When a (010)-oriented surface of HfPt3Pd4 [No. 71] (8.0 Å thin film) is calculated with HSE06 (remark: doubtful: it includes the strain energy of another functional's geometry), the surface energy is 1.89 J/m².
We ran PET-OMAD-S (machine-learned potential) on LuLi2Ag3 [No. 164] and found that its volume is 17.9 Å³ per atom.
When Te substituting for Se (next to 2 Pd and 1 Sn) in PdSnSe4 [C2/m] (1 in 24) is calculated with HSE06+D3(BJ), the substitution energy is 0.13 eV.
When Sn substituting for Sb (site 2 of 2) in AuSb4Te7 [P-3m1] (1 in 12) is calculated with rVV10, the substitution energy is -0.28 eV.
We ran r2SCAN+rVV10 on W3MoS4Te4 [No. 8] and found that its calculated smallest direct gap is 1.282 eV.
We ran HSE06 on YPt2Ge2 [No. 129] and found that its calculated band gap is 0.00 eV.
We ran PET-OMAD-S (machine-learned potential) on In substituting for Sn (site 5 of 5) in Sn5Ge3Si4 [Pm] (1 in 10) and found that its substitution energy is 0.21 eV.
When a neutral H interstitial defect in Zr5TaSi4 [No. 83] (relative to the pure elements, supercell of 30 atoms) is calculated with r²SCAN, the defect formation energy is -0.94 eV.
We ran MS-B86bl on CaLa2Ag3Au3 [No. 189] (remark: doubtful: it includes the strain energy of another functional's geometry) and found that its energy of formation is -0.57 eV per atom.
When a (100)-oriented surface of Rh4Ni3Ge [No. 139] (5.7 Å thin film) is calculated with PET-OMat-S (machine-learned potential), the surface energy is 1.94 J/m².
When Ti6Cu4In3Pb3 [Amm2] is calculated with r2SCAN+rVV10, the volume is 17.6 Å³ per atom.
We ran HSE06 on LaIrGe [No. 198] and found that its density of states within about 0.4 eV of the Fermi level is 0.272 states/eV per atom.
We ran GGA-PBEsol on Co2ZnB [No. 11] and found that its density of states within about 0.4 eV of the Fermi level is 0.784 states/eV per atom.
When substitutional Hf on the Ti site (site 3 of 3) in Ti5B6 [No. 65] (substitution level 1/20) is calculated with GGA-PBEsol, the density of states within about 0.4 eV of the Fermi level is 0.488 states/eV per atom.
When a (11-20)-oriented surface of Cd2Zn3S2Se3 [No. 160] (6.0 Å thin film) is calculated with BEEF-vdW, the calculated band gap is 1.80 eV.
When ScAu2AgGa2 [No. 164] is calculated with GGA-PBEsol, the volume is 17.2 Å³ per atom.
We ran SevenNet-l3i5 (machine-learned potential) on a neutral vacant Pd site (site 1 of 2) in Pd3NiS4 [No. 84] (relative to the pure elements, supercell of 32 atoms) and found that its defect formation energy is 1.40 eV.
When a (0001)-oriented surface of tin sesquiselenide [No. 167] (13.0 Å thin film) is calculated with HSE06 (remark: doubtful: this k-mesh is coarse for a metal), the ionization potential is 5.18 eV.
We ran r2SCAN+SOC on HfNbN [No. 129] and found that its calculated band gap is 0.00 eV.
We ran r2SCAN+D3(BJ) on a sheet of VTaCSe2 [P3m1] (1 layer) and found that its calculated band gap is 0.00 eV.
When a neutral Cu antisite on the Pt site in Rh2PtCuAl8 [No. 21] (calculated in a cell of 48 atoms) is calculated with r²SCAN, the mean outward shift of the defect site's first shell of neighbours is -0.033 Å and the largest shift of a host atom is 0.097 Å.
When the (001) surface of Sr2NF [Fd-3m] (7.9 Å film) is calculated with SevenNet-l3i5 (machine-learned potential), the surface energy is 0.43 J/m².
We ran r²SCAN on substitutional F on the O site (next to 2 Cd, 1 Ga and 1 In) in CdInGaO4 [No. 8] (substitution level 1/16) and found that its lattice constant a is 10.97 Å, its lattice constant b is 6.197 Å, its lattice constant c is 6.389 Å, its mean distance from the doped site to its 4 nearest neighbours is 2.332 Å and its change in volume per atom is 1.903 %.
We ran GGA-PBEsol on CrRhAs [No. 189] (remark: not the ground state) and found that its calculated band gap is 0.00 eV. Experimentally, it has a band gap of 0 eV (a metal, no gap).